{"compound": "BaOsFeO6", "space_group": "P-31m, #162", "method": "HSE06 hybrid DFT", "largest local magnetic moment (spin contribution) [Bohr magnetons]": 2.824}
{"compound": "EuCuSF", "space_group": "P4/nmm, #129", "method": "r2SCAN+SOC", "largest local magnetic moment (spin contribution) [Bohr magnetons]": 6.536, "maximum absolute local orbital moment [Bohr magnetons]": 0.086}
{"compound": "Ba6Ni5O15", "space_group": "R32", "system": "+2% biaxial strain in the (10-10) plane, other dimensions held", "method": "HSE06 hybrid DFT", "largest local magnetic moment (spin contribution) [Bohr magnetons]": 1.706}
{"compound": "C14H24N2NiO15P4", "space_group": "C2/c, #15", "method": "M08-SO", "largest local magnetic moment (spin contribution) [Bohr magnetons]": 1.736}
{"compound": "inverse Heusler Mn2CoAl", "space_group": "F-43m, #216", "system": "shear strain of +1.8% between the [110] and [001] directions", "method": "TASK", "largest local magnetic moment (spin contribution) [Bohr magnetons]": 3.655}
{"compound": "Mg4MnCd3S4Te4", "space_group": "Cm, #8", "method": "HSE06 hybrid DFT", "largest local magnetic moment (spin contribution) [Bohr magnetons]": 4.501}
{"compound": "C10H22MnN4O16P4", "space_group": "P-1, #2", "system": "under 2.5 GPa pressure", "method": "rVV10", "largest local magnetic moment (spin contribution) [Bohr magnetons]": 4.292}
{"compound": "Ba3Mn2O7", "space_group": "Imm2, #44", "method": "r2SCAN meta-GGA", "largest local magnetic moment (spin contribution) [Bohr magnetons]": 2.796}
{"compound": "Co3Al2Se6", "space_group": "R3, #146", "method": "HSE06 hybrid DFT", "largest local magnetic moment (spin contribution) [Bohr magnetons]": 2.605}
{"compound": "MgV2ZrO6", "space_group": "R3, #146", "system": "AFM, alternating (0001) planes", "method": "HSE06 hybrid DFT", "largest local magnetic moment (spin contribution) [Bohr magnetons]": 1.811}
{"compound": "perovskite YRuO3", "method": "HSE06 hybrid DFT", "largest local magnetic moment (spin contribution) [Bohr magnetons]": 0.818, "lab value": "ordered moment 0.33 μB (for Ru, 1.7 K, neutron powder diffraction)"}
{"compound": "Sr2Cu2Cr2TeS5", "space_group": "Pm", "method": "WC", "largest local magnetic moment (spin contribution) [Bohr magnetons]": 3.180}
{"compound": "H6VO3F3", "space_group": "R3m, #160", "system": "under 6 GPa pressure", "method": "r2SCAN meta-GGA", "largest local magnetic moment (spin contribution) [Bohr magnetons]": 1.532}
{"compound": "ZrCrSb", "space_group": "Pnma, #62", "system": "uniaxial strain ∥ [010]: +1.6%, transverse dimensions constant", "method": "DFT (PBEsol)", "largest local magnetic moment (spin contribution) [Bohr magnetons]": 2.568, "strain energy per atom [meV/atom]": 2.705, "uniaxial normal stress (compression negative) [GPa]": 2.872}
{"compound": "Sr2CoB2O6", "space_group": "C2/m, #12", "system": "+3% biaxial (001) strain at constant perpendicular cell length", "method": "BEEF-vdW", "largest local magnetic moment (spin contribution) [Bohr magnetons]": 2.606}
{"compound": "CsKMoOF5", "space_group": "Imm2, #44", "system": "(010) biaxial strain, ε = +2%", "method": "HSEsol", "largest local magnetic moment (spin contribution) [Bohr magnetons]": 0.900}
{"compound": "spinel Ni2GeO4", "method": "PBEsol+U", "largest local magnetic moment (spin contribution) [Bohr magnetons]": 1.730, "lab value": "ordered moment 2.2 μB (cubic, for Ni, 4.2 K)"}
{"compound": "Zr2VS2Se4", "space_group": "P3m1, #156", "method": "HSE06+D3(BJ)", "largest local magnetic moment (spin contribution) [Bohr magnetons]": 1.349}
{"compound": "Tl2LiTiCl6", "space_group": "P-3m1, #164", "method": "HSE06 hybrid DFT", "largest local magnetic moment (spin contribution) [Bohr magnetons]": 0.862}
{"compound": "C14H16Cu2N8S4", "space_group": "P-1, #2", "system": "under 0.5 GPa pressure", "method": "PBEsol+SOC", "largest local magnetic moment (spin contribution) [Bohr magnetons]": 0.419, "maximum absolute local orbital moment [Bohr magnetons]": 0.021}
{"compound": "MgMn2Cl6", "space_group": "C2/m, #12", "method": "HSE06 hybrid DFT", "remark": "not the ground state", "largest local magnetic moment (spin contribution) [Bohr magnetons]": 4.612}
{"compound": "NaHoS2", "space_group": "R-3m", "method": "r2SCAN meta-GGA", "remark": "not the ground state", "largest local magnetic moment (spin contribution) [Bohr magnetons]": 3.962}
{"compound": "C30H16N9", "space_group": "P-1", "method": "r2SCAN meta-GGA", "largest local magnetic moment (spin contribution) [Bohr magnetons]": 0.088}
{"compound": "CuCr4AlSe8", "space_group": "F-43m, #216", "system": "uniaxial [110] strain of +1%", "method": "HSE06 hybrid DFT", "largest local magnetic moment (spin contribution) [Bohr magnetons]": 3.198}